{"compound": "tetragonal NbRu", "system": "shear strain of +2.4% between the [110] and [001] directions", "method": "PET-OMat-S (machine-learned potential)", "elastic strain energy [meV per atom]": 1.370, "shear component of the stress tensor [GPa]": 1.152}
{"compound": "trigonal GeSi3C3Sn", "space_group": "P3m1, trigonal", "system": "pressurized to 2 GPa", "method": "rev-vdW-DF2", "V/N [Å3/atom]": 14.0}
{"compound": "cubic Pt7Li", "space_group": "Fm-3m, cubic", "system": "keeping the Pt7Cu lattice", "method": "PBEsol", "theoretical bandgap energy [eV]": 0.00}
{"compound": "orthorhombic MnCoPtPd", "space_group": "Pmm2, orthorhombic", "system": "uniaxial strain ∥ [100]: -0.5%", "method": "PBE", "lattice parameter a [Å]": 2.737, "unit cell dimension b [Å]": 3.711, "cell parameter along the c axis [Å]": 5.483, "mass density [g cm⁻³]": 12.39, "mean distance to the closest neighbouring atom [Å]": 2.670, "shortest Mn–X distance (X in the first shell) [Å]": 2.691}
{"compound": "monoclinic Ti6AlN7", "space_group": "C2/m, monoclinic", "method": "PBE", "Debye characteristic temperature from elastic data [K]": 929.7}
{"compound": "tetragonal Co3Pt2Ni3", "space_group": "P-4m2, tetragonal", "system": "-0.8% isotropic strain within the (001) plane", "method": "rSCAN", "net spin moment [Bohr magnetons per atom]": 1.13}
{"compound": "Li4PCl", "space_group": "R-3m", "method": "PBEsol", "lattice parameter a [Å]": 4.206, "cell parameter along the c axis [Å]": 21.16, "mass density [g cm⁻³]": 1.447, "mean distance to the closest neighbouring atom [Å]": 2.445, "shortest P–X distance (X in the first shell) [Å]": 2.348, "maximum distance from P to its first-shell neighbors [Å]": 2.465}
{"compound": "monoclinic Cs4V2S5", "space_group": "Cm, monoclinic", "system": "-1.6% isotropic strain within the (010) plane", "method": "PBEsol", "V/N [Å3/atom]": 38.9}
{"compound": "Sc3YIn2Ga3N9", "space_group": "P31m", "method": "PBEsol", "E_f [eV/atom]": -0.89}
{"compound": "orthorhombic InAl4As4Sb", "space_group": "Imm2, orthorhombic", "method": "TPSS", "remark": "doubtful: it includes the strain energy of another functional's geometry", "E_f [eV/atom]": -0.33}
{"compound": "T2-Ta5B2Si", "method": "PBEsol", "E_f [eV/atom]": -0.71}
{"compound": "orthorhombic SnHfO4", "space_group": "Cmmm, orthorhombic", "method": "PBE0@PBE", "theoretical bandgap energy [eV]": 4.66}
{"compound": "orthorhombic ordered Sn0.25Si0.75C", "space_group": "Amm2, orthorhombic", "system": "uniaxial strain ∥ [100]: -0.8%", "method": "LDA", "theoretical bandgap energy [eV]": 0.71}
{"compound": "TiTa2NbO8", "space_group": "Cmmm", "method": "r²SCAN", "net spin moment [Bohr magnetons per atom]": 0.20}
{"compound": "cubic Rh2Bi", "space_group": "Fm-3m, cubic", "method": "PBEsol", "V/N [Å3/atom]": 19.1}
{"compound": "19H-silicon carbide", "system": "+1% biaxial (10-10) strain at constant perpendicular cell length", "method": "PBE", "elastic strain energy [meV per atom]": 3.049, "mean in-plane stress σ∥ (positive = tensile) [GPa]": 5.387}
{"compound": "hexagonal ordered Hg3P0.5As0.5", "space_group": "P-6m2, hexagonal", "system": "pressurized to 1 GPa", "method": "PBE+D3(BJ)", "N(E) within ~0.2 eV of EF [states/eV per atom]": 0.463}
{"compound": "monoclinic ordered Sc0.875In0.125N", "space_group": "P2/m, monoclinic", "system": "-1.5% isotropic strain within the (001) plane", "method": "PBE", "V/N [Å3/atom]": 11.5}
{"compound": "Pb2SSe", "space_group": "R-3m", "method": "HSE06", "theoretical bandgap energy [eV]": 0.95, "experimental value": "PbS0.5Se0.5 (alloy, Fm-3m): band gap = 0.33 eV (300 K)"}
{"compound": "tetragonal MgLa2O4", "space_group": "I4/mmm, tetragonal", "system": "uniaxial strain ∥ [110]: +0.8%", "method": "PBE", "V/N [Å3/atom]": 13.9}
{"compound": "tetragonal BaMnSb2", "space_group": "I4/mmm, tetragonal", "system": "-1% isotropic strain within the (001) plane", "method": "PET-OMat-S (machine-learned potential)", "elastic strain energy [meV per atom]": 0.860, "mean in-plane stress σ∥ (positive = tensile) [GPa]": -0.443}
{"compound": "orthorhombic FeCoPdNi", "space_group": "Pmmm, orthorhombic", "method": "PW91", "net spin moment [Bohr magnetons per atom]": 1.41, "experimental value": "Fe0.25Co0.25Ni0.25Pd0.25 (alloy, Fm-3m): saturation moment per atom = 1.478 μB (magnetization isotherm at 50 K)"}
{"compound": "monoclinic ordered Mg0.2Zn0.8O", "space_group": "Cm, monoclinic", "system": "+0.5% isotropic strain within the (100) plane", "method": "r²SCAN", "maximum distance from Mg to its first-shell neighbors [Å]": 1.968, "εzz (z normal to the (100) plane) [%]": -0.563}
{"compound": "tetragonal Gd2FeGa7", "space_group": "P4mm, tetragonal", "method": "PBE+U", "E_f [eV/atom]": -0.37}
{"compound": "trigonal Li2CuN", "space_group": "P3m1, trigonal", "system": "uniaxial strain ∥ [11-20]: +4.5%", "method": "PBE", "V/N [Å3/atom]": 11.6}
{"compound": "orthorhombic RbBaI3", "space_group": "Pnma, orthorhombic", "system": "keeping the RbPbI3 lattice", "method": "PBEsol", "theoretical bandgap energy [eV]": 3.20}
{"compound": "WTiO4", "space_group": "I-4m2", "system": "+1.5% biaxial strain in the (001) plane", "method": "r²SCAN", "εzz (z normal to the (001) plane) [%]": -0.555}
{"compound": "monoclinic Ti3PdSi4", "space_group": "Pm, monoclinic", "system": "-2% isotropic strain within the (001) plane", "method": "PET-MAD-S 1.6 (machine-learned potential)", "elastic strain energy [meV per atom]": 8.379, "mean in-plane stress σ∥ (positive = tensile) [GPa]": -4.593}
{"compound": "tetragonal AlAsO4 (aluminum arsenate)", "space_group": "I-4, tetragonal", "method": "LDA", "elastic stiffness coefficient c33 [GPa]": 48.30, "elastic stiffness coefficient c44 [GPa]": 17.15, "isotropic Poisson ratio (VRH)": 0.210, "longitudinal acoustic velocity (polycrystalline average) [km s⁻¹]": 3.925, "vt (polycrystal) [km s⁻¹]": 2.379, "Debye characteristic temperature from elastic data [K]": 316.1}
{"compound": "TiO2-II", "space_group": "Pbcn", "method": "WC", "theoretical minimum vertical band gap [eV]": 2.702, "experimental value": "TiO2 (anatase, I41/amd): smallest direct gap = 3.98 eV (experiment quoted from earlier work)"}
{"compound": "rhombohedral InSbSeTe2", "space_group": "R3m, rhombohedral", "system": "uniaxial strain ∥ [1-100]: -0.75%", "method": "PBE+D3(BJ)", "lattice parameter a [Å]": 4.164, "cell parameter along the c axis [Å]": 28.71, "mass density [g cm⁻³]": 6.566, "mean distance to the closest neighbouring atom [Å]": 2.892, "shortest In–X distance (X in the first shell) [Å]": 2.743, "maximum distance from In to its first-shell neighbors [Å]": 3.073}
{"compound": "orthorhombic FeCoNi2", "space_group": "Pmma, orthorhombic", "method": "revPBE", "E_f [eV/atom]": -0.07}